First-principles data

ScInS$_{3}$ (No. 36)
functional: Boltzmann equation in r2SCAN+rVV10
proportion of κ$_{L}$ due to wave-like phonon tunnelling at 300 K (Boltzmann equation, r2SCAN): 2.24 %
ratio of maximum to minimum directional lattice thermal conductivity at 300 K from the Boltzmann transport equation with the r2SCAN functional: 6.01
r2SCAN BTE phonon thermal conductivity κ$_{ph}$ in the direction of poorest heat conduction at 300 K: 1.39 W/(m·K)
mean relative phonon linewidth at 300 K (BTE, r2SCAN): 1.80 %
mean κ$_{lat}$ at T = 300 K obtained by solving the phonon Boltzmann equation with r2SCAN force constants: 5.23 W/(m·K)

orthorhombic Ag$_{2}$CrO$_{4}$
functional: hybrid DFT (HSE06)
formation energy from the elements: -0.90 eV/atom
lab value: formation enthalpy = -731.74 kJ/mol (298 K)

YGe$_{3}$ (No. 63)
functional: DFT (r2SCAN)
width of the hyperbolic energy window: 0.00 eV
metric chroma (C*): 6
L* value: 84
a* (CIE 1976 L*a*b*): 0.00
CIELAB b*: 6
lowest of the three principal plasma energies: 2.76 eV

Sr3IrN3 (P63/m)
functional: DFT (r2SCAN)
bulk elastic modulus: 74 GPa

(101) Y$_{2}$Zr$_{3}$Si$_{4}$ surface (No. 92)
functional: DFT (r2SCAN)
work function: 4.16 eV

ZnAl$_{4}$As$_{4}$Se (No. 160), wavelength: 589
functional: HSE06 with independent particles, at 589 nm
refractive index n at 589 nm from the HSE06 band structure (below the direct band gap): 2.93
HSE06 birefringence at 589 nm (if below the direct band gap): 0.020

B11 TiAu
functional: DFT (r2SCAN)
shear elastic modulus: 69 GPa
Young modulus: 180 GPa

PdAuSb$_{2}$ (No. 164)
functional: DFT (r2SCAN)
density ρ: 10.21 g cm⁻³
formation energy ΔE$_{cp}$ relative to the most competing phases: 28 meV atom⁻¹
cohesive energy per atom: 3.38 eV/atom
DOS(E$_{F}$): 0.39 per eV per atom

(10$\bar{1}$0) V$_{4}$SiN$_{3}$ surface (No. 194)
functional: DFT (PBEsol)
specific surface energy: 1.30 J/m2

ordered AcTe$_{0.5}$Se$_{0.5}$ (No. 166)
functional: r2SCAN+rVV10
total magnetic moment per atom: 0.00 Bohr magnetons per atom

Tb2PbTe (R-3m)
functional: hybrid DFT (HSE06)
remark: 4f levels left out
calculated energy gap: 0.00 eV

Cu2CdSnSe3S (Cm)
functional: DFT (r2SCAN)
remark: without scattering by electrons
κ$_{L}$ along a at 300 K (BTE, r2SCAN): 5.38 W/(m·K)
b-axis κ$_{l}$ at T = 300 K obtained by solving the BTE with the r²SCAN functional: 4.71 W/(m·K)
c-axis lattice thermal conductivity at 300 K from the Boltzmann transport equation with r2SCAN: 4.86 W/(m·K)
κ$_{L}$ (avg., isotopically pure, 300 K, r2SCAN-BTE): 4.89 W/(m·K)
κ$_{L}$ along the highest-κ direction at 300 K (r2SCAN, BTE): 5.39 W/(m·K)

CuZn2AlSe4 (I-42m)
functional: hybrid DFT (HSE06)
volume: 22.6 Å3/atom

LiMg$_{2}$InTe$_{4}$ (No. 121)
functional: AMSET without the carriers' screening of phonons (r2SCAN's bands fitted to HSE06's, with spin-orbit coupling)
AMSET-calculated hole mobility μ$_{h}$ at 600 K: 13 cm² V⁻¹ s⁻¹
(S²σ)_max for hole doping (AMSET, T = 600 K): 9.6 μW/(cm K²)
p-type Seebeck coefficient S (10¹⁹ cm⁻³, 600 K, AMSET): 417 μV/K
dimensionless figure of merit at 600 K, optimized over hole concentration, for an assumed phonon thermal conductivity: 0.42
second-best-axis μ$_{p}$ at 600 K computed with AMSET: 12 cm² V⁻¹ s⁻¹
Fröhlich scattering rate for holes in the pristine material at 600 K: 162.8 per ps

BaCd$_{2}$O$_{3}$ (No. 71)
functional: DFT (r2SCAN)
density ρ: 7.08 g cm⁻³
formation energy ΔE$_{cp}$ relative to the most competing phases: 20 meV atom⁻¹
cohesive energy per atom: 3.88 eV/atom

La$_{2}$Ni$_{5}$B$_{4}$ (No. 12)
functional: DFT (r2SCAN)
shear elastic modulus: 69 GPa
Young modulus: 180 GPa

Lu3P2Se (P-3m1), (10-12) surface
functional: DFT (r2SCAN)
specific surface energy: 0.84 J/m2

cubic CaTiO$_{3}$ (No. 221)
functional: hybrid DFT (HSE06)
calculated energy gap: 3.41 eV
lab value: CaTiO3 (Pnma): band gap = 3.4 eV (single crystal)

P$_{2}$Te$_{3}$ (No. 14)
functional: HSE06+D3
calculated minimum direct energy gap: 1.27 eV
density ρ: 5.60 g cm⁻³
formation energy ΔE$_{cp}$ relative to the most competing phases: 135 meV atom⁻¹

Bi$_{2}$O$_{2}$BrCl (No. 99)
functional: r2SCAN+D4
density ρ: 7.85 g cm⁻³
formation energy ΔE$_{cp}$ relative to the most competing phases: 2 meV atom⁻¹

Sc$_{2}$IrO$_{6}$ (No. 136)
functional: Boltzmann equation in r2SCAN
proportion of κ$_{L}$ due to wave-like phonon tunnelling at 300 K (Boltzmann equation, r2SCAN): 2.52 %
mean fractional phonon linewidth ⟨Γ/ω⟩ at T = 300 K from r²SCAN: 1.6 %

CdMnSn2O6 (R3), (0001) surface
functional: DFT (r2SCAN)
specific surface energy: 0.71 J/m2

Y$_{3}$HfN$_{4}$ (No. 221)
functional: DFT (r2SCAN)
volume: 13.7 Å3/atom

VO (No. 59), temperature: 300, mass of: V, mass: 24.3
functional: Boltzmann equation in r2SCAN+U, with V's mass set to 24.3
remark: without scattering by spins
κ$_{lat}$,b(300 K) from r²SCAN+U BTE calculations with the mass of one atomic species changed: 103.64 W/(m·K)
κ$_{ph}$ ∥ c (300 K, phonon BTE, r2SCAN+U, mass of one atomic species changed): 92.75 W/(m·K)